Simulation summary

Calculations on a (11$\bar{2}$0) slab of Cd$_{3}$Zn$_{2}$SSe$_{4}$ (space group R3m) (6.2 Å slab) with DFT-PBEsol yield an ionization potential of 5.7 eV.

Calculations on chlorine-site sulfur (site 2 of 2) in Ti$_{2}$HgCl$_{4}$ (space group P$\bar{1}$) (1/16 substitution) with SevenNet-0 (machine-learned potential) (remark: doubtful: it includes the strain energy of another functional's geometry) yield a substitutional energy of 0.2 eV.

Calculations on Mo2VSnS8 (space group Imm2) with r2SCAN-L (remark: doubtful: it includes the strain energy of another functional's geometry) yield a ΔH$_{f}$ of -0.7 eV atom⁻¹.

Calculations on a neutral cadmium-on-aluminum antisite defect (site 1 of 2) in CdAl$_{2}$S$_{3}$Se (space group P1) (35-atom simulation cell, with respect to the elemental phases) with r2SCAN+rVV10 yield an energy of formation of 3.0 eV.

With DFT-r2SCAN, we obtain for a (110) slab of HfNb$_{2}$CN$_{2}$ (space group I4mm) (6.7 Å slab) a mean nearest-neighbour (NN) spacing of 2.149 Å, a film thickness measured between the outermost atomic centers of 4.764 Å and a separation of the closest pair of atoms of 2.054 Å.

With MACE-MPA-0 (machine-learned potential), we obtain for a neutral nickel-on-iron antisite defect in Fe$_{2}$Ni$_{7}$ (space group P$\bar{6}$2m) (supercell of 27 atoms, under nickel-rich conditions) an energy of formation of 0.1 eV.

Calculations on a neutral iridium vacancy in MgIr$_{2}$O$_{6}$ (space group P4$_{2}$/mnm) (cell size N$_{atoms}$ = 36) with DFT-r2SCAN yield a density of electronic states g(E) within roughly 0.4 eV on either side of the Fermi level of 0.468 states/eV per atom.

With DFT-r2SCAN, we obtain for a (110) slab of VPd (space group Pnma) (3.9 Å slab) a calculated band gap of 0.0 eV.

With DFT-PBEsol, we obtain for a (110) slab of Rh$_{3}$PtAl$_{4}$ (space group P4/mmm) (6.2 Å slab) a density of electronic states g(E) within roughly 0.2 eV on either side of the Fermi level of 0.545 states/eV per atom.

Calculations on a (110) slab of K$_{3}$CrH$_{6}$ (space group Fm$\bar{3}$m) (11.9 Å slab) with r2SCAN+rVV10 yield an E$_{vac}$ − E$_{CBM}$ of 1.3 eV.

Calculations on the (110) surface of Ru2NiAl3 (space group P4/mmm) (4.2 Å film) with DFT-HSE06 yield a WF of 4.7 eV.

Calculations on aluminum-site zinc (site 2 of 3) in GaAl$_{3}$N$_{4}$ (space group P2$_{1}$) (1/12 substitution) with DFT-HSE06 (remark: doubtful: a missing or small moment may come from starting with too little spin, or none) yield a calculated largest spacing between adjacent energy levels near the Fermi level of 4.561 eV and a calculated electronic gap between occupied and empty levels of 0.000 eV. Experimentally, Al0.75Ga0.25N (alloy, wurtzite, P63mc) has a band gap of 5.25 eV (film, 300 K, deep-UV photoluminescence).

With DFT-PBEsol, we obtain for nitrogen-site carbon (next to 1 In, 3 Sc and 2 Y) in YSc$_{4}$InN$_{6}$ (space group Pm) (1/12 substitution) (remark: doubtful) a net μ$_{spin}$ per cell of 0.210 Bohr magnetons and a largest local spin magnetic moment μ$_{spin}$ of 0.071 Bohr magnetons.

Calculations on a neutral vanadium vacancy in Zr$_{3}$V$_{2}$Ge$_{3}$ (space group P6$_{3}$/mcm) (cell size N$_{atoms}$ = 32) with DFT (LDA) yield a density of electronic states g(E) within roughly 0.4 eV on either side of the Fermi level of 0.661 states/eV per atom.

With DFT-PBEsol, we obtain for the neutral tin self-interstitial in CsKZnSn (space group P2$_{1}$/m) (32-atom simulation cell, with respect to the elemental phases) an energy of formation of 0.7 eV.

With WC, we obtain for the (11-20) surface of Mn2AuC (space group R-3m) (5.8 Å film) a net spin moment of 1.3 μ_B/atom.

With DFT-r2SCAN, we obtain for GaLuO$_{3}$ (space group Cmcm) a V/N of 11 Å³/atom.

Calculations on a (110) slab of TaPt (space group P4/nmm) (9.4 Å slab) with MACE-MPA-0 (machine-learned potential) yield a surface energy per unit area of 1.8 J/m^2.

With DFT-r2SCAN, we obtain for rhodium-site silver in YRh$_{2}$Zn$_{3}$ (space group P6/mmm) (1/12 substitution) a density of electronic states g(E) within roughly 0.4 eV on either side of the Fermi level of 0.534 states/eV per atom.

With MACE-MPA-0 (machine-learned potential), we obtain for a (110) slab of Heusler Zr$_{2}$TiAl (9.5 Å slab) a surface energy per unit area of 1.5 J/m^2.

Calculations on a (110) slab of TiVCoAl (space group F$\bar{4}$3m) (4.2 Å slab) with DFT-PBEsol yield a WF of 4.3 eV.

Calculations on a (010) slab of ZrPd$_{2}$Si$_{2}$ (space group Cmc2$_{1}$) (5.6 Å slab) with r2SCAN+D3(BJ)-ATM+SOC yield a density of electronic states g(E) within roughly 0.2 eV on either side of the Fermi level of 0.423 states/eV per atom.

With DFT-PBEsol, we obtain for a (100)-oriented film of BaMgAsF (approximately 11 Å thick, indexed in the unit cell of the ordered structure) an E$_{vac}$ − E$_{CBM}$ of 2.5 eV.

With DFT-HSE06, we obtain for the (11-20) surface of Co4ZnGa3 (space group R-3m) (4.0 Å film) (remark: doubtful: it includes the strain energy of another functional's geometry) a surface energy per unit area of 0.7 J/m^2.

Calculations on Fr$_{3}$KBr$_{2}$Cl$_{2}$ (space group Cmmm) with PET-MAD-S 1.6+D3(BJ) (machine-learned potential) yield a ΔH$_{f}$ of -2.1 eV atom⁻¹.

With MS-B86bl, we obtain for CrAlSe$_{3}$ (space group Cmc2$_{1}$) a net spin moment of 0.6 μ_B/atom.

With DFT-r2SCAN, we obtain for Y4SnSbSeS (space group P2/m) an average distance from Se to its 6 nearest neighbors of 2.970 Å and an average distance from S to its 6 nearest neighbors of 2.909 Å.

With DFT-r2SCAN, we obtain for KSO$_{4}$ (space group P$\bar{1}$) an a of 5.088 Å, a b of 5.538 Å and a unit-cell edge length c of 7.040 Å. Experiment gives KSO4 (P-1) a = 5.115 Å (single crystal, single-crystal X-ray diffraction, on the paper's own axes).

Calculations on germanium-site silver in eulytite-type bismuth germanate (1/6 substitution) with DFT-r2SCAN yield an average distance from the dopant site to its 4 nearest neighbors of 2.010 Å and a change in cell volume per atom of -1.413 %.

Calculations on indium-site tungsten in InSiTe$_{3}$ (space group P$\bar{3}$1m) (1/6 substitution) with vdW-DF2 yield a calculated electronic gap between occupied and empty levels of 0.084 eV.

With DFT-r2SCAN, we obtain for PtAu$_{11}$Sn$_{12}$Sb$_{12}$ (space group R3) a density of electronic states g(E) within roughly 0.4 eV on either side of the Fermi level of 0.454 states/eV per atom.

With PBEsol+DMFT, we obtain for TaRhCo4 (space group F-43m) a maximum dynamically screened moment of a d shell in the paramagnetic state of 0.588 Bohr magnetons and a largest instantaneous d-shell magnetic moment of 1.547 Bohr magnetons.